DFT results

Crystal & Symmetry & Method & Volume [Å³/atom] & measured \\
\hline
NiGeO3 & C2/m & r²SCAN+U & 10.7 & - \\
RbAg2Au3 & Cmmm & DFT (r2SCAN) & 22.3 & - \\
CsYAgTe3 & Cmcm & optB86b-vdW & 34.9 & - \\
HoCr6Ge4 & C2 & DFT (r2SCAN) & 16.0 & - \\
CuGe2O5 & Pnma & hybrid DFT (HSE06) & 13.5 & - \\
HgI2Cl & P1 & rev-vdW-DF2 & 36.4 & - \\
C15 LaMg2 & Fd-3m & DFT (r2SCAN) & 28.3 & volume = 28.14 Å³/atom (diffraction) \\
Co2Al4O9 & P-3c1 & DFT (r2SCAN) & 8.5 & - \\
In4GaAl3Te8I4Br4 & P3m1 & r²SCAN+rVV10 & 35.9 & - \\
Si2ON2 & Aea2 & DFT (r2SCAN) & 11.4 & Si2ON2 (Cmc21): volume = 11.70 Å³/atom (diffraction) \\
Sc4MgB4ON2 & R-3m & DFT (r2SCAN) & 10.9 & - \\
CuTiO3 & Ibca & r²SCAN+U & 10.5 & - \\
LiTi2Te4 & P-3m1 & r²SCAN+rVV10 & 25.2 & - \\
Cu4Sn3Ge & P-6m2 & DFT (r2SCAN) & 17.8 & - \\
LuBO3 & Imma & PBE0 & 11.2 & LuBO3 (R-3c): volume = 11.31 Å³/atom (diffraction) \\
Gd2Si2O7 & C2/m & DFT (r2SCAN) & 13.5 & Gd2Si2O7 (P-1): volume = 12.29 Å³/atom (diffraction) \\
Ti5Ta3N9 & P1 & DFT (r2SCAN) & 10.2 & - \\
orthorhombic MgGeN2 & - & hybrid DFT (HSE06) & 11.7 & - \\
Ba3LaTi4O12 & P63/mmc & DFT (r2SCAN) & 12.9 & - \\
K2BaBi2 & R-3m & r²SCAN+rVV10 & 39.3 & - \\
Ga3AlTeSe3 & P1 & r²SCAN+D4 & 26.8 & - \\
SrZnSb2 & Pnma & r²SCAN+rVV10 & 27.6 & volume = 28.08 Å³/atom (diffraction) \\
HfTi4N5 & I4/mmm & DFT (r2SCAN) & 10.0 & - \\
LiGa3SnP4 & P3m1 & r²SCAN+rVV10 & 20.9 & - \\